First-principles data

At the DFT (r2SCAN) level, the (10-14) face of GdLuO3 in R3c shows an E_surf of 1.51 J m⁻². At the DFT (r2SCAN) level, antiperovskite CCo3Sn in Pm-3m shows an elastic shear modulus of 104 GPa and an E of 271 GPa. According to Boltzmann equation in PET-MAD, on a structure that the potential relaxed and DFT didn't, Mg2Mo3O8 in P6_3mc (temperature: 300) has an isotropic average of the lattice thermal conductivity κ_l at room temperature from MLP-based BTE calculations of 16.21 W m-1 K-1, a largest principal value of the lattice thermal conductivity tensor at room temperature (machine learning interatomic potential, phonon BTE) of 19.61 W m-1 K-1, a lowest principal lattice thermal conductivity (LTC) at room temperature from a phonon BTE calculation with a machine learning potential (MLP) of 9.42 W m-1 K-1, a ratio of largest to smallest principal lattice thermal conductivity at room temperature from the phonon Boltzmann equation with a machine-learnt potential of 2.08, an average isotopically pure lattice thermal conductivity at room temperature (BTE, machine-learning potential) of 16.93 W m-1 K-1 and a MLIP-predicted mean relative line width of the phonon modes at room temperature from the Peierls-Boltzmann equation of 1.00 %. At the DFT (r2SCAN) level, Al2Li15N2 in P3m1 shows an elastic shear modulus of 11 GPa and an E of 29 GPa. At the DFT (r2SCAN) level, AgBa2Li3Te4 in Pmc2_1 shows a ρ of 5.13 g/cm^3 and a cohesive energy (E_coh) of 3.47 eV per atom. At the DFT (r2SCAN) level, Cu12Li3Si4 in I-43d shows a current spin polarization (I_maj − I_min)/(I_maj + I_min) of 0.00 %, a minimum directional plasma frequency of 3.78 eV, a ħω_p (largest principal component) of 3.78 eV, an electron mean free path–resistivity product λρ_0 of 19.4 10⁻¹⁶ Ω m², a best-axis ρλ product of 19.4 10⁻¹⁶ Ω m² and a ρ × λ (worst-case axis) of 19.4 10⁻¹⁶ Ω m². At the hybrid DFT (HSE06) level, BeGa2GeP4 in I-42m shows a calculated smallest direct gap of 2.03 eV. At the Boltzmann equation in PET-OMat, on a structure that the potential relaxed and DFT didn't level, AgBaDyTe3 in Cmcm (temperature: 300) shows an isotropic average of the lattice thermal conductivity κ_l at room temperature from MLP-based BTE calculations of 0.84 W m-1 K-1, a largest principal value of the lattice thermal conductivity tensor at room temperature (machine learning interatomic potential, phonon BTE) of 1.21 W m-1 K-1, a lowest principal lattice thermal conductivity (LTC) at room temperature from a phonon BTE calculation with a machine learning potential (MLP) of 0.56 W m-1 K-1, a ratio of largest to smallest principal lattice thermal conductivity at room temperature from the phonon Boltzmann equation with a machine-learnt potential of 2.18, an average isotopically pure lattice thermal conductivity at room temperature (BTE, machine-learning potential) of 0.84 W m-1 K-1 and a MLIP-predicted mean relative line width of the phonon modes at room temperature from the Peierls-Boltzmann equation of 3.40 %. At the DD-RSH-CAM with spin-orbit coupling level, NaBaBr3 in Pnma shows a calculated band-gap energy of 6.42 eV. According to G0W0 with spin-orbit coupling, GeHg2Te4 in I-42m has a calculated band-gap energy of 0.97 eV. Measurements on GeHg2Te4 (I-4) find a band gap of 0.4 eV (polycrystal, Goldsmid-Sharp estimate from the measured Seebeck maximum). According to r2SCAN+rVV10, Br2Cl5Cs in P-1 has an elastic shear modulus of 4 GPa and an E of 12 GPa. At the DFT (r2SCAN) level, the (021) face of As2Sn in Pnnm shows an E_surf of 0.27 J m⁻². According to DFT (r2SCAN), B2BeC2 in Pbcn has an elastic shear modulus of 110 GPa and an E of 268 GPa. According to r2SCAN+rVV10, ScAsTe3 in Pnma has a ρ of 5.41 g/cm^3, a decomposition energy (negative if stable) of 48 meV per atom and a cohesive energy (E_coh) of 3.63 eV per atom. At the DFT (LDA) level, the (110) surface of TiNb4Al in P4/mmm shows a vacuum work function of 4.81 eV. At the r2SCAN+rVV10 level, SnPo in P63/mmc shows a K_0 of 42 GPa. At the r2SCAN+U level, AgMnO5V in Pbam shows a net spin moment of 0.00 μ_B/atom. According to DFT (r2SCAN), lithium bismuthate in R-3 has a ρ of 7.03 g/cm^3, a decomposition energy (negative if stable) of 45 meV per atom and a cohesive energy (E_coh) of 3.75 eV per atom. At the HSEsol level, GeSe6Si2 in C2/c shows a static ε_r of 8.9. At the DFT (r2SCAN) level, B2HfMg5O10 in P2/m shows a calculated band-gap energy of 2.82 eV. According to r2SCAN+U, AgCu2O12Sr2V3 in I4_1/a has an elastic shear modulus of 32 GPa and an E of 88 GPa. At the DFT (r2SCAN) level, NaInBiSb3 in Pnma (temperature: 300) shows a phonon thermal conductivity κ_ph in the direction where it is highest, from the Boltzmann equation with r2SCAN at room temperature of 1.31 W m-1 K-1, a κ_L (avg., isotopically pure, 300 K, r2SCAN-BTE) of 0.66 W m-1 K-1, a 4-phonon to total scattering rate ratio for heat-carrying modes (phonon BTE, r2SCAN, 300 K) of 22.1 %, a phonon mean free path at which the normalized cumulative κ_L reaches 0.5 (BTE with r2SCAN, T = 300 K) of 11.4 nm, a κ_L along a at room temperature (BTE, r2SCAN) of 0.32 W m-1 K-1 and a κ_L along b at room temperature (r2SCAN, phonon BTE) of 1.31 W m-1 K-1. According to DFT (r2SCAN), the (101) face of IrSb3Th in Pbcm has an E_surf of 0.88 J m⁻². At the DFT (r2SCAN) level, the (102) face of In2PdTe4Zn in I-42m shows an ionization potential of 4.97 eV. At the r2SCAN+U level, delafossite CuRhO2 in R-3m shows a ρ of 7.02 g/cm^3 and a decomposition energy (negative if stable) of -50 meV per atom. At the DFT (r2SCAN) level, the (101) face of GaIn4Ru20Sc15 in I4/m shows an E_surf of 1.92 J m⁻². At the DFT (r2SCAN) level, In2LiPt in Fm-3m shows a mean atomic volume of 17.5 Å^3/atom. At the Boltzmann equation in r2SCAN level, B7N5O3 in R3m (temperature: 300, grain: 20) shows an isotropic average of the lattice thermal conductivity tensor at room temperature (Boltzmann transport, r2SCAN meta-GGA) of 135.44 W m-1 K-1, a minimum principal component of κ_ph(300 K) from the BTE at the r²SCAN level of 120.61 W m-1 K-1, a κ_ph anisotropy ratio (max/min, 300 K, r2SCAN-BTE) of 1.18, a mean relative phonon linewidth at room temperature (BTE, r2SCAN) of 0.22 %, an off-diagonal fraction κ_OD/κ_L at room temperature (BTE, r2SCAN) of 0.52 % and a mean phonon thermal conductivity κ_ph at room temperature and 20 nm grain size calculated with the r2SCAN functional of 21.1 W m-1 K-1. According to r2SCAN+U, K2GaV3O10 in Pna21 has a formation enthalpy of -2.36 eV per atom. At the r2SCAN+rVV10 level, BFGaNaO3 in P-6 shows a ρ of 3.53 g/cm^3, a decomposition energy (negative if stable) of 62 meV per atom and a cohesive energy (E_coh) of 5.33 eV per atom. At the r2SCAN+rVV10 level, In5S9Sc in P6_3cm shows a ρ of 4.48 g/cm^3, a decomposition energy (negative if stable) of 56 meV per atom and a cohesive energy (E_coh) of 3.97 eV per atom. At the hybrid DFT (HSE06) level, thallium niobate in Fd-3m shows a high-frequency relative permittivity of 6.37, a frequency of the lowest-lying optic mode at the zone centre of -140 cm^-1 and a maximum zone-center phonon frequency with LO-TO splitting of 849 cm^-1.